Computed values

Task: estimate the EAM (force field) result for Ta$_2$MoCo$_9$ (R3m).
Answer: shear modulus (Hill average) 55.52 GPa, Young's modulus (Hill average) 152.1 GPa, elastic constant C11 277.7 GPa, elastic constant C12 191.3 GPa, elastic constant C13 125.5 GPa and elastic constant C33 316.3 GPa

In the lab, BN (F-43m) shows a shear modulus of 399 GPa (zincblende, single crystal, Brillouin scattering), a Young's modulus of 900 GPa (cubic), a C11 of 820 GPa (cubic, 298 K), a C12 of 190 GPa (cubic, 298 K) and a C44 of 480 GPa (cubic).
Q: What does r2SCAN meta-GGA give for c-BN?
A: The shear modulus (Hill average) is 404.2 GPa, the Young's modulus (Hill average) is 902.8 GPa, the elastic constant C11 is 825.7 GPa, the elastic constant C12 is 176.1 GPa and the elastic constant C44 is 467.9 GPa.

Task: estimate the DFT (PBE) result for Ga$_2$AlSb$_3$ (P3m1).
Answer: shear modulus (Hill average) 28.37 GPa, Young's modulus (Hill average) 70.48 GPa, elastic constant C11 87.64 GPa, elastic constant C12 26.96 GPa, elastic constant C13 21.91 GPa and elastic constant C33 93.52 GPa

Q: What does PET-OMAD-S (machine-learned potential) give for In5P3AsSb (R3m)?
A: The shear modulus (Hill average) is 25.05 GPa, the Young's modulus (Hill average) is 65.25 GPa, the Poisson's ratio (Hill average) is 0.302, the Vickers hardness (empirical estimate) is 3.782 GPa, the longitudinal speed of sound in a polycrystal is 4.128 km/s and the transverse speed of sound in a polycrystal is 2.197 km/s.

Q: What does SevenNet-0 (machine-learned potential) give for Pb$_6$OSe$_5$ (C2/m)?
A: The shear modulus (Hill average) is 13.50 GPa and the Young's modulus (Hill average) is 34.62 GPa.

When Ge (Fd-3m) is measured, the shear modulus is 55.3 GPa and the Young's modulus is 130 GPa.
Q: What does SevenNet-l3i5 (machine-learned potential) give for Ge (Cmcm)?
A: The shear modulus (Hill average) is 19.37 GPa, the Young's modulus (Hill average) is 50.58 GPa and the energy relative to the diamond structure is 112.4 meV/atom.

Q: What does PET-OMat-S (machine-learned potential) give for GeTi$_3$O$_8$ (C2)?
A: The shear modulus (Hill average) is 19.35 GPa, the Young's modulus (Hill average) is 54.25 GPa, the Poisson's ratio (Hill average) is 0.402, the longitudinal speed of sound in a polycrystal is 7.703 km/s, the transverse speed of sound in a polycrystal is 3.119 km/s and the elastic Debye temperature is 364.8 K.

Q: What does PET-OMat-S (machine-learned potential) give for Ni$_5$CuSn$_6$ (P-3m1)?
A: The shear modulus (Hill average) is 38.12 GPa, the Young's modulus (Hill average) is 102.1 GPa, the elastic constant C11 is 141.8 GPa, the elastic constant C12 is 98.17 GPa, the elastic constant C13 is 76.78 GPa and the elastic constant C33 is 168.3 GPa.

In experiments on GeTe (R3m), the shear modulus is 20 GPa (resonant ultrasound spectroscopy at room temperature) and the Young's modulus is 50.9 GPa (resonant ultrasound spectroscopy at room temperature).
Task: estimate the PET-OMAD-S (machine-learned potential) result for alpha-GeTe (R3m).
Answer: shear modulus (Hill average) 27.52 GPa, Young's modulus (Hill average) 67.17 GPa, elastic constant C11 88.26 GPa, elastic constant C12 20.10 GPa, elastic constant C13 27.52 GPa and elastic constant C33 46.53 GPa

Task: estimate the MACE-MPA-0 (machine-learned potential) result for LiCdPtSn (F-43m).
Answer: shear modulus (Hill average) 22.17 GPa, Young's modulus (Hill average) 61.05 GPa, elastic constant C11 93.51 GPa, elastic constant C12 77.34 GPa, elastic constant C44 42.32 GPa and Poisson's ratio (Hill average) 0.377

Q: What does PET-OMat-S (machine-learned potential) give for Al$_2$Ru (Fm-3m)?
A: The shear modulus (Hill average) is 34.79 GPa, the Young's modulus (Hill average) is 95.69 GPa, the elastic constant C11 is 176.0 GPa, the elastic constant C12 is 103.7 GPa, the elastic constant C44 is 33.90 GPa and the Poisson's ratio (Hill average) is 0.375.

Q: What does SevenNet-l3i5 (machine-learned potential) give for CrTiCAs (R3m)?
A: The shear modulus (Hill average) is 63.23 GPa, the Young's modulus (Hill average) is 169.3 GPa, the highest zone-centre vibration of the computed cell is 709.2 cm⁻¹, the Poisson's ratio (Hill average) is 0.339, the longitudinal speed of sound in a polycrystal is 6.402 km/s and the transverse speed of sound in a polycrystal is 3.159 km/s.

Q: What does SevenNet-l3i5 (machine-learned potential) give for LuTaO$_4$ (Pnc2)?
A: The shear modulus (Hill average) is 49.77 GPa, the Young's modulus (Hill average) is 132.4 GPa, the Poisson's ratio (Hill average) is 0.331, the longitudinal speed of sound in a polycrystal is 4.632 km/s, the transverse speed of sound in a polycrystal is 2.331 km/s and the elastic Debye temperature is 333.7 K.

Q: What does PBE+D3(BJ) give for InTe (R3m)?
A: The shear modulus (Hill average) is 13.53 GPa, the Young's modulus (Hill average) is 34.12 GPa, the energy relative to the P63/mmc structure is -2.94 meV/atom and the Poisson's ratio (Hill average) is 0.261.

Task: estimate the SevenNet-0 (machine-learned potential) result for LuGaO$_3$ (Cm).
Answer: shear modulus (Hill average) 23.05 GPa, Young's modulus (Hill average) 59.56 GPa, Poisson's ratio (Hill average) 0.292, longitudinal speed of sound in a polycrystal 3.694 km/s, transverse speed of sound in a polycrystal 2.002 km/s and elastic Debye temperature 259.1 K

As measured, Si (Fd-3m) has a shear modulus of 66.2 GPa, a Vickers hardness of 1100 kgf/mm², or 10.79 GPa and a longitudinal speed of sound of 8490 m/s (typical value). As measured, Si (diamond, Fd-3m) has a Young's modulus of 169 GPa (298 K, in the (111) plane). As measured, Si (phase not stated) has a Poisson's ratio of 0.22 (single crystal, listed for {111} silicon).
Task: estimate the spline MEAM (force field) result for open-framework Si (Si24) (Cmcm).
Answer: shear modulus (Hill average) 47.50 GPa, Young's modulus (Hill average) 124.5 GPa, energy relative to the diamond structure 161.1 meV/atom, Poisson's ratio (Hill average) 0.310, Vickers hardness (empirical estimate) 7.173 GPa and longitudinal speed of sound in a polycrystal 8.815 km/s

Q: What does PET-MAD-S 1.6 (machine-learned potential) give for CaSi$_6$N$_8$ (Imm2)?
A: The shear modulus (Hill average) is 97.69 GPa, the Young's modulus (Hill average) is 236.7 GPa, the Poisson's ratio (Hill average) is 0.212, the longitudinal speed of sound in a polycrystal is 9.373 km/s, the transverse speed of sound in a polycrystal is 5.668 km/s and the elastic Debye temperature is 822.3 K.

When ZrN (Fm-3m) is measured, the shear modulus is 159 GPa (NaCl type), the C11 is 471 GPa (295 K, neutron scattering), the Poisson's ratio is 0.25 and the Debye temperature is 515 K (B1, calorimetric, computed per mole of metal atoms only, low-temperature specific heat).
Task: estimate the DFT (PBEsol) result for rock salt ZrN (remark: doubtful).
Answer: shear modulus (Hill average) 165.1 GPa, elastic constant C11 598.1 GPa, Poisson's ratio (Hill average) 0.247, longitudinal speed of sound in a polycrystal 8.125 km/s, transverse speed of sound in a polycrystal 4.708 km/s and elastic Debye temperature 684.7 K

Task: estimate the DFT (PBE) result for KLaZr$_2$O$_6$ (P4/mmm).
Answer: shear modulus (Hill average) 82.80 GPa, Young's modulus (Hill average) 210.9 GPa, elastic constant C11 285.2 GPa, elastic constant C12 68.03 GPa, elastic constant C13 93.78 GPa and elastic constant C33 319.7 GPa

Task: estimate the MACE-MPA-0 (machine-learned potential) result for CrSn$_2$ (P6$_4$22) (remark: not the ground state).
Answer: shear modulus (Hill average) 11.02 GPa, Young's modulus (Hill average) 30.39 GPa, elastic constant C11 58.19 GPa, elastic constant C12 38.44 GPa, elastic constant C13 30.18 GPa and elastic constant C33 64.19 GPa

Task: estimate the DFT (PBEsol) result for Zn3SSeTe (P3m1).
Answer: shear modulus (Hill average) 27.85 GPa, Young's modulus (Hill average) 72.63 GPa, elastic constant C11 100.8 GPa, elastic constant C12 45.07 GPa and elastic constant C13 36.39 GPa

Task: estimate the r2SCAN meta-GGA result for In2AsSb (P-4m2) (on the lattice of In2PSb).
Answer: shear modulus (Hill average) 24.98 GPa, Young's modulus (Hill average) 66.16 GPa, elastic constant C11 102.5 GPa, elastic constant C12 34.01 GPa, elastic constant C13 51.60 GPa and elastic constant C33 84.69 GPa

Experiment gives Ag (Fm-3m) a shear modulus of 27 GPa, a Young's modulus of 75.8 GPa (fcc, average), a C11 of 124 GPa (A1, single crystal, 298 K, adiabatic), a C12 of 93.67 GPa (fcc, single crystal, 300 K), a C44 of 46 GPa (cubic, single crystal, 298 K) and a Poisson's ratio of 0.37 (polycrystal, 295 K).
Task: estimate the GFN1-xTB (tight binding) result for Ag.
Answer: shear modulus (Hill average) 24.80 GPa, Young's modulus (Hill average) 69.35 GPa, elastic constant C11 134.6 GPa, elastic constant C12 102.7 GPa, elastic constant C44 33.34 GPa and Poisson's ratio (Hill average) 0.398

Q: What does MACE-MPA-0 (machine-learned potential) give for V$_3$FeSi$_4$ (R3)?
A: The shear modulus (Hill average) is 53.11 GPa, the Young's modulus (Hill average) is 143.2 GPa, the elastic constant C11 is 259.2 GPa, the elastic constant C12 is 125.0 GPa, the elastic constant C13 is 123.2 GPa and the elastic constant C33 is 181.4 GPa.